First-principles data

Formula	Symmetry	Case	measured	Method	Remark	Volume [Å³ per atom]
Fe2O3 (ferric oxide)	R-3c	-	Fe2O3 (C2/c): volume 10.07 Å³/atom (293 K, diffraction)	MACE-MPA-0 (machine-learned potential)	-	10.9
rock-salt lutetium bismuthide	-	under uniaxial strain of +0.8% in the [111] direction	-	MACE-MPA-0 (machine-learned potential)	-	30.0
Rh2S3 (rhodium(III) sulfide)	R-3c	-	Rh2S3 (Pbcn): volume 15.54 Å³/atom (diffraction)	MACE-MPA-0 (machine-learned potential)	-	16.9
Co2NiCu2	R3m	-	-	PBEsol	-	10.7
GeBi3SbSe7	P3m1	-	-	LDA	-	25.8
titanium platinum gallium boride (Ti3Pt3Ga2B)	Amm2	-	-	PET-OMat-S (machine-learned potential)	-	14.7
intermetallic La2CuAl	P4/mmm	under uniaxial strain of -1% in the [001] direction	-	PBE	-	25.9
ScTlAs2	P3m1	at 4 GPa	-	PET-OMat-S (machine-learned potential)	-	25.2
SrSnO3 (strontium stannate)	P4/mbm	-	SrSnO3 (Pnma): volume 13.07 Å³/atom (diffraction)	MACE-MPA-0 (machine-learned potential)	-	13.7
MgZn2Te3	P3m1	+0.8% biaxial strain in the (11-20) plane	-	PBEsol	-	30.0
ZnCdO2	Cm	-2% biaxial strain in the (010) plane	-	PBE	-	14.2
Cu2ZnSnS4	I-42m	-	Cu2ZnSnS4 (I-4): volume 20.02 Å³/atom (293 K, diffraction)	RPBE	-	21.7
tantalum nickel silicide (TaNiSi2)	Pmn21	-	-	MACE-MPA-0 (machine-learned potential)	-	13.1
Sn5S4Se	Immm	-	-	PBE	-	25.6
intermetallic Mg2PtPd	Fm-3m	under uniaxial strain of +1% in the [111] direction	-	EAM (force field)	-	17.9
W2Mo2Se7Te	Pm	-2% isotropic strain within the (001) plane	-	PET-OMAD-S+D3(BJ) (machine-learned potential)	-	18.7
CuIn4	I4/mmm	+2% uniaxial strain along [001]	-	PBE	-	23.7
TiPO4	Cmcm	-	volume 11.09 Å³/atom (diffraction)	SevenNet-0 (machine-learned potential)	doubtful: it relaxed to a cell whose proportions differ from the given one's by over 8%	11.5
lithium yttrium tantalum oxide (Li4YTaO6)	C2	-	-	SevenNet-0 (machine-learned potential)	-	10.5
Sn3SSeTe	C2	C2-ordered, unlike-pair fraction 71%	-	PET-OMat-S (machine-learned potential)	-	29.0
CaCuOS	Pmmm	P = 10 GPa	-	MACE-MPA-0 (machine-learned potential)	-	14.9
intermetallic Ag2CuSn	Pmn21	-0.5% isotropic strain within the (001) plane	-	r2SCAN	-	17.2
copper zinc oxide (CuZn2O3)	I-4m2	-	-	MACE-MPA-0 (machine-learned potential)	-	12.3
MnSi (manganese monosilicide)	F-43m	-	MnSi (P213): volume 11.82 Å³/atom (diffraction)	LDA	-	17.9